crystal	symmetry	functional	result	measured
Ag1 Ba1	Pnma	r²SCAN	Drude plasma energy ħΩ_p 2.53 eV; rms band velocity at the Fermi level 3.66 ×10⁵ m/s; product of resistivity and mean free path 29.9 ×10⁻¹⁶ Ω m²; minimum unscreened plasma frequency 2.34 eV; maximum Drude plasma frequency 2.77 eV; resistivity × MFP along the best axis 26.0 ×10⁻¹⁶ Ω m²	-
Al2 Co1 Fe1 Hf2 Rh2	P-4m2	r²SCAN	Drude plasma energy ħΩ_p 2.53 eV; rms band velocity at the Fermi level 4.71 ×10⁵ m/s; product of resistivity and mean free path 37.3 ×10⁻¹⁶ Ω m²; minimum unscreened plasma frequency 2.51 eV; maximum Drude plasma frequency 2.55 eV; resistivity × MFP along the best axis 36.4 ×10⁻¹⁶ Ω m²	-
SrCu5As3	Cmcm	r²SCAN	Drude plasma energy ħΩ_p 3.46 eV; rms band velocity at the Fermi level 4.72 ×10⁵ m/s; product of resistivity and mean free path 20.7 ×10⁻¹⁶ Ω m²; minimum unscreened plasma frequency 2.25 eV; maximum Drude plasma frequency 4.41 eV; resistivity × MFP along the best axis 13.1 ×10⁻¹⁶ Ω m²	-
F9 Rb1 V3	P6/mmm	r²SCAN+U	Drude plasma energy ħΩ_p 1.16 eV; rms band velocity at the Fermi level 1.54 ×10⁵ m/s; product of resistivity and mean free path 65.2 ×10⁻¹⁶ Ω m²; minimum unscreened plasma frequency 0.65 eV; maximum Drude plasma frequency 1.78 eV; resistivity × MFP along the best axis 28.5 ×10⁻¹⁶ Ω m²	-
YMnS3	Pnma	r²SCAN	Drude plasma energy ħΩ_p 0.52 eV; rms band velocity at the Fermi level 1.30 ×10⁵ m/s; product of resistivity and mean free path 269 ×10⁻¹⁶ Ω m²; minimum unscreened plasma frequency 0.45 eV; maximum Drude plasma frequency 0.63 eV; resistivity × MFP along the best axis 180 ×10⁻¹⁶ Ω m²	-
Ge1 Si3 Ti2	C2221	r²SCAN	Drude plasma energy ħΩ_p 5.12 eV; rms band velocity at the Fermi level 6.33 ×10⁵ m/s; product of resistivity and mean free path 12.9 ×10⁻¹⁶ Ω m²; minimum unscreened plasma frequency 4.96 eV; maximum Drude plasma frequency 5.33 eV; resistivity × MFP along the best axis 11.1 ×10⁻¹⁶ Ω m²	-
Zr6NiBi2	P-62m	r²SCAN	Drude plasma energy ħΩ_p 3.04 eV; rms band velocity at the Fermi level 3.27 ×10⁵ m/s; product of resistivity and mean free path 18.2 ×10⁻¹⁶ Ω m²; minimum unscreened plasma frequency 1.66 eV; maximum Drude plasma frequency 4.71 eV; resistivity × MFP along the best axis 7.71 ×10⁻¹⁶ Ω m²	-
LaYAs2	P4/mmm	r²SCAN+rVV10	Drude plasma energy ħΩ_p 0.90 eV; rms band velocity at the Fermi level 3.89 ×10⁵ m/s; product of resistivity and mean free path 250 ×10⁻¹⁶ Ω m²; minimum unscreened plasma frequency 0.82 eV; maximum Drude plasma frequency 1.04 eV; resistivity × MFP along the best axis 197 ×10⁻¹⁶ Ω m²	-
Ca1 Rh9 Y2	R-3m	r²SCAN	Drude plasma energy ħΩ_p 3.62 eV; rms band velocity at the Fermi level 2.97 ×10⁵ m/s; product of resistivity and mean free path 12.3 ×10⁻¹⁶ Ω m²; minimum unscreened plasma frequency 2.93 eV; maximum Drude plasma frequency 3.92 eV; resistivity × MFP along the best axis 11.3 ×10⁻¹⁶ Ω m²	-
Ag1 Ga1 La1 Y1	F-43m	r²SCAN	Drude plasma energy ħΩ_p 2.02 eV; rms band velocity at the Fermi level 2.37 ×10⁵ m/s; product of resistivity and mean free path 34.7 ×10⁻¹⁶ Ω m²	-
G-phase Nb6Co16Si7	-	r²SCAN	Drude plasma energy ħΩ_p 1.22 eV; rms band velocity at the Fermi level 1.00 ×10⁵ m/s; product of resistivity and mean free path 37.1 ×10⁻¹⁶ Ω m²	-
C49 HfSi2	-	r²SCAN	Drude plasma energy ħΩ_p 3.93 eV; rms band velocity at the Fermi level 6.67 ×10⁵ m/s; product of resistivity and mean free path 22.6 ×10⁻¹⁶ Ω m²; minimum unscreened plasma frequency 2.67 eV; maximum Drude plasma frequency 4.67 eV; resistivity × MFP along the best axis 16.6 ×10⁻¹⁶ Ω m²	plasma energy = 1.5 eV (Drude parameters from optical data collated by Nava et al.)